First-principles data

Within HSEsol, HfO6Si2 [C222] (at 2 GPa) is found to have a calculated smallest direct gap of 6.921 eV.
vacancy-ordered double perovskite Br6K2Pt (-1.5% biaxial strain in the (001) plane) was studied in PW91, where its calculated smallest direct gap equals 0.750 eV.
As measured, MoSe4W (alloy, P63/mmc) has a smallest direct gap of 1.56 eV (optical absorption at room temperature). MoSe4W [P-3m1] was studied in DFT-LDA, where its calculated smallest direct gap equals 1.256 eV.
Within rev-vdW-DF2, Al5N6Y [P-3m1] (at 8 GPa) is found to have a calculated smallest direct gap of 1.170 eV.
Within HSE06@PBE, GeO8Si3 [C2] is found to have a calculated smallest direct gap of 6.730 eV.
Cl2P2PtZr [Pm] was studied in vdW-DF-cx, where its calculated smallest direct gap equals 0.250 eV.
Within GW (G0W0@PBE), orthorhombic KNbO3 (started as Pm) is found to have a calculated smallest direct gap of 4.457 eV.
Experiment gives unstrained Se2Sn (CdI2 type (C6), P-3m1) a smallest direct gap of 1.62 eV (direct transition, optical absorption). Se2Sn [Ibam] (+1.5% uniaxial strain along [100]) was studied in HSE06@PBE (remark: doubtful: the k-points may have missed a band edge, or a crossing of bands), where its calculated smallest direct gap equals 2.371 eV.
As measured, Cd4HgTe5 (alloy, F-43m) has a band gap of 1.05 eV (300 K, optical transmission). Within HSE06@PBE, Cd4HgTe5 [Imm2] is found to have a calculated smallest direct gap of 1.006 eV.
Within DFT (PBEsol), InO6Sc3 [R3] (-2% biaxial strain in the (0001) plane) is found to have a calculated smallest direct gap of 3.983 eV.
Within DFT (PBE), rhombohedral GeTe (+1.6% biaxial strain in the (0001) plane) is found to have a calculated smallest direct gap of 0.728 eV.
Within GW (G0W0@PBE), Al3As2P [I-4m2] (-0.75% uniaxial strain along [100]) is found to have a calculated smallest direct gap of 2.476 eV.
Within HSE06@PBE, Al4GaInP6 [C222] (+1.5% uniaxial strain along [010]) is found to have a calculated smallest direct gap of 2.228 eV.
Experiment gives unstrained ISSb (paraelectric, Pnma) a smallest direct gap of 1.88 eV (along c, 298 K, E parallel to c, absorption edge). Within rev-vdW-DF2, paraelectric ISSb (+2.4% uniaxial strain along [010]) is found to have a calculated smallest direct gap of 1.585 eV.
Ba2NbO6Sc [P4/mmm] was studied in SCAN, where its calculated smallest direct gap equals 1.006 eV.
CaLa2O6Ti [R-3] was studied in r2SCAN0, where its calculated smallest direct gap equals 5.967 eV.